DFT results

At the PBE level, cubic perovskite BZO (+1% isotropic strain within the (111) plane) shows an average volume per atom of 15.3 Å³ per atom. When unstrained BaZrO3 (Pm-3m) is measured, the volume is 14.73 Å³/atom (diffraction).

At the WC level, TaNbP2 (Imm2) shows an average volume per atom of 15.6 Å³ per atom.

At the PET-MAD-S 1.6 (machine-learned potential) level, monoclinic Ni₂Cu₃ (C2/m) (+0.75% isotropic strain within the (100) plane) shows an average volume per atom of 11.0 Å³ per atom.

According to RPBE+D3, monoclinic MgCdZn₂Te₄ (Pm) has an average volume per atom of 31.8 Å³ per atom.

According to rigid-ion Morse (force field), tetragonal barium titanium oxide (P4mm) (remark: doubtful) has an average volume per atom of 12.8 Å³ per atom. Measurements on BaTiO3 (P4mm) find a volume of 12.81 Å³/atom (298 K, diffraction).

According to optB88-vdW, rutile tungsten dioxide has an average volume per atom of 11.1 Å³ per atom. When WO2 (P21/c) is measured, the volume is 11.09 Å³/atom (diffraction).

According to LDA, hexagonal YRu₃Si₂ (P6/mmm) (-1% isotropic strain within the (11-20) plane) has an average volume per atom of 15.4 Å³ per atom.

According to PET-MAD-S 1.6 (machine-learned potential), fluorite-type cobalt disilicide (-0.8% isotropic strain within the (110) plane) has an average volume per atom of 12.3 Å³ per atom. Measurements on unstrained CoSi2 (Fm-3m) find a volume of 12.87 Å³/atom (diffraction).